First-principles data

We ran MACE-MPA-0 (machine-learned potential) on ordered Ge0.25Si0.75 [Pmmn] (biaxial ε∥ = -1.5%, (001) plane) and found that its atomic volume is 20.7 Å³/atom.
We ran DFT-PBEsol on LaCoSi2 [Cmcm] and found that its atomic volume is 17.4 Å³/atom.
When SrZn2SnGe [I4mm] is calculated with DFT (LDA), the atomic volume is 21.1 Å³/atom.
We ran DFT-PBEsol on NiSnF6 [R-3] (pressure: 2.5 GPa) and found that its atomic volume is 12.1 Å³/atom. When NiSnF6 (R-3) at ambient pressure is measured, the volume is 13.18 Å³/atom (diffraction).
When ZrTe2S [P21/m] is calculated with HSE06+D3(BJ), the atomic volume is 23.7 Å³/atom.
When BaMgSi [Pnma] is calculated with DFT-r2SCAN, the atomic volume is 27.8 Å³/atom. In the lab, BaMgSi (P4/nmm) shows a volume of 27.88 Å³/atom (diffraction).
We ran DFT-PBEsol on Rh3Zn2Sb [P-3m1] and found that its atomic volume is 14.3 Å³/atom.
We ran PET-MAD-S 1.6 (machine-learned potential) on BaSrMg4In2Ga2 [Amm2] and found that its atomic volume is 27.0 Å³/atom.